Simulation summary

[optB88-vdW] β-SrCN₂: ΔEf = -0.99 eV atom⁻¹; vs measured: SrCN2 (phase not stated): formation enthalpy = -72.5 kcal/mol (298 K)
[r²SCANh] Li₂B₄O₇ (No. 110): calculated smallest direct band-gap energy Eg,dir = 7.58 eV; vs measured: optical gap = 7.3 eV (absorption edge)
[PBE+D3] Cs₅P₅Se₁₂ (No. 81): mean atomic volume = 32.7 Å³ per atom; vs measured: volume = 33.46 Å³/atom (292 K, diffraction)
[LAK] pyrite-type NiS₂ (No. 205): mean atomic volume = 16.6 Å³ per atom; vs measured: volume = 15.24 Å³/atom (135 K, diffraction)
[r²SCAN-L] cotunnite-type PbBr₂ (No. 62): mean atomic volume = 31.4 Å³ per atom; vs measured: volume = 30.32 Å³/atom (diffraction)
[vdW-DF3-opt2] CePt (No. 63): cell parameter a = 3.827 angstrom, b-axis lattice constant = 11.029 angstrom, lattice parameter c = 4.383 angstrom; vs measured: a = 3.884, b = 10.845, c = 4.516 Å (diffraction, on the paper's own axes)
[optB88-vdW] SrFe₂As₂ (No. 139): cell parameter a = 3.928 angstrom, lattice parameter c = 12.151 angstrom; vs measured: a = 3.926, c = 12.375 Å (tetragonal ThCr2Si2 type, powder X-ray diffraction)
[G₀W₀@r²SCAN] beta-NaFeO2-type ZnGeN₂, with r2SCAN cell and atomic positions: calculated band gap Eg = 3.47 eV; vs measured: band gap = 3.3 eV (approximate value)
[PET-OMATPES (a learned potential that was trained on r²SCAN), at its own relaxed structure and not DFT's] CsCl-type RuGa: mean atomic volume = 13.5 Å³ per atom; vs measured: volume = 13.64 Å³/atom (diffraction)
[r²SCAN+D4] L12 TaRh₃: magnetic moment = 0.00 Bohr magnetons per atom
[DFT-r2SCAN] RbAg₂SbS₄ (No. 154): cell parameter a = 6.672 angstrom, lattice parameter c = 16.770 angstrom; vs measured: a = 6.63, c = 16.7 Å (crystal structure determination)
[DFT-r2SCAN] Sn₂P₂S₆ (No. 7): ΔEf = -0.42 eV atom⁻¹